Simulation summary

With HSE06, we obtain for 3C-SiC [F-43m] (-2% uniaxial strain along [001]) a calculated smallest valence-to-conduction band gap at the same k-point of 5.750 eV. In experiments on unstrained SiC (3C, F-43m), the smallest direct gap is 5.8 eV (X5v-X1c critical point transition, assigned with band calculation, reflectivity).
With HSE06@PBE, we obtain for zinc-blende GaAs [F4̄3m, no. 216] ([110] axis strained uniaxially by +2.4%) a calculated smallest valence-to-conduction band gap at the same k-point of 0.893 eV. As measured, unstrained GaAs (zincblende, F-43m) has a band gap of 1.43 eV.
Calculations on ZnO [F4̄3m, no. 216] (+2.4% biaxial strain parallel to (001), zero out-of-plane strain) with GW (G0W0@LDA) yield a calculated smallest valence-to-conduction band gap at the same k-point of 1.952 eV. In experiments on unstrained ZnO (zinc blende, F-43m), the band gap is 3.27 eV.
Calculations on BeTe [F-43m] (+1% uniaxial strain along [111], other dimensions held) with PBEsol yield a calculated smallest valence-to-conduction band gap at the same k-point of 3.482 eV. Experiment gives unstrained BeTe (F-43m) a smallest direct gap of 4.2 eV.
Calculations on B1 MgO (biaxially strained by -2.4% in the (111) plane) with PBEsol yield a calculated smallest valence-to-conduction band gap at the same k-point of 4.921 eV. In experiments on unstrained MgO (magnesia, Fm-3m), the band gap is 7.8 eV.
With HSE06@PBE, we obtain for sphalerite-type CdTe (+1% biaxial strain parallel to (001), zero out-of-plane strain) a calculated smallest valence-to-conduction band gap at the same k-point of 1.353 eV. In experiments on unstrained CdTe (cubic, F-43m), the band gap is 1.45 eV.
Calculations on rock-salt CaS [Fm3̄m, no. 225] ([001] axis strained uniaxially by +1%) with PBE0@PBE yield a calculated smallest valence-to-conduction band gap at the same k-point of 5.109 eV. Measurements on unstrained CaS (Fm-3m) find a smallest direct gap of 5.3 eV.
Calculations on galena (PbS) [Fm-3m] (+3% biaxial strain in the (001) plane) with GW (G0W0@PBE) yield a calculated smallest valence-to-conduction band gap at the same k-point of 0.887 eV. Measurements on unstrained PbS (rocksalt, Fm-3m) find a smallest direct gap of 0.41 eV (300 K, direct).
With PBE+D2, we obtain for antifluorite Rb2S [Fm-3m] a calculated smallest valence-to-conduction band gap at the same k-point of 2.490 eV.
Calculations on cubic Rb₂Se (biaxially strained by -2.25% in the (001) plane) with HSE06@PBE yield a calculated smallest valence-to-conduction band gap at the same k-point of 3.027 eV.
With HSE06, we obtain for ordered Ga₀.₅Al₀.₅As [P3m1, no. 156] (P = 8 GPa) a calculated smallest valence-to-conduction band gap at the same k-point of 2.050 eV.
Calculations on rutile SnO₂ (biaxially strained by -0.5% in the (001) plane) with PBE yield a calculated smallest valence-to-conduction band gap at the same k-point of 0.817 eV. In the lab, SnO2 (P42/mnm) shows a band gap of 3.6 eV (n-type).
Calculations on rhombohedral Al4C3 [R-3m] (+1.6% uniaxial strain along [0001]) with PBEsol yield a calculated smallest valence-to-conduction band gap at the same k-point of 1.954 eV.
With PBEsol+D3(BJ), we obtain for tetragonal SiS2 [I-42d] a calculated smallest valence-to-conduction band gap at the same k-point of 2.990 eV.
Calculations on trigonal Y₂O₂S with HSE06@PBE yield a calculated smallest valence-to-conduction band gap at the same k-point of 4.444 eV.
With GW (G0W0@PBE), we obtain for cubic BAs [F4̄3m, no. 216] ([111] axis strained uniaxially by +1.2%) a calculated smallest valence-to-conduction band gap at the same k-point of 3.895 eV. Experiment gives unstrained BAs (zinc blende, F-43m) a smallest direct gap of 4.12 eV (300 K, spectroscopic ellipsometry).